Simulation summary

We ran HISS on HfZrZnAg (P4mm) and found that its calculated band gap is 0.00 eV.
When PtAu2Zn (P4mm) (on the lattice of NiAu2Zn) is calculated with hybrid DFT (HSE06), the calculated band gap is 0.00 eV.
When BiKSe2 (R3m, no. 160) (external pressure of 1.5 GPa) is calculated with DFT-PBEsol, the calculated band gap is 1.01 eV. Experiment gives BiKSe2 (R-3m) at ambient pressure a band gap of 1.09 eV (powder, diffuse reflectance).
We ran r2SCAN+rVV10 on TaB2 (tantalum diboride) (R-3m, no. 166) and found that its calculated band gap is 0.00 eV. Experiment gives TaB2 (P6/mmm) a band gap of 0 eV (metallic, no gap).
We ran DFT-PBEsol on Ga2Ni2YMg (P-3m1, no. 164) and found that its calculated band gap is 0.00 eV.
When Pd2AgAs (Fm-3m) (on the lattice of Pd2AgSb) is calculated with HISS, the calculated band gap is 0.00 eV.
When Sn2CdI6 (C2/m, no. 12) (uniaxially strained by +0.5% along [100]) is calculated with DFT (LDA), the calculated band gap is 1.53 eV.
When Au4NaRbP2 (I-4, no. 82) is calculated with GW (G0W0@r2SCAN), the calculated band gap is 0.74 eV.
We ran HSE03+SOC on LaRuGe (P63/mmc) and found that its calculated band gap is 0.00 eV.
We ran hybrid DFT (HSE06) on HfLa2MgO6 (R3, no. 146) and found that its calculated band gap is 6.36 eV.
When RhKSSe (R3m, no. 160) is calculated with hybrid DFT (HSE06), the calculated band gap is 2.05 eV.
When ZnHg4S4Te (Imm2, no. 44) is calculated with r2SCANh, the calculated band gap is 0.19 eV.